Within r2SCAN with independent particles and G0W0's gap, chalcopyrite magnesium silicon diphosphide (gap: G0W0, wavelength: 589, thickness: 500) is found to have a polarization anisotropy of the absorption onset of 0.28 eV, an abs. coeff. (589 nm) of 0.00 per μm, a theoretical maximum solar cell efficiency for a film 500 nm thick of 2.3 % and an independent-particle electronic dielectric constant of 7.27. Experimentally, it has an electronic permittivity of 7.622 (single crystal, along c, ellipsometry).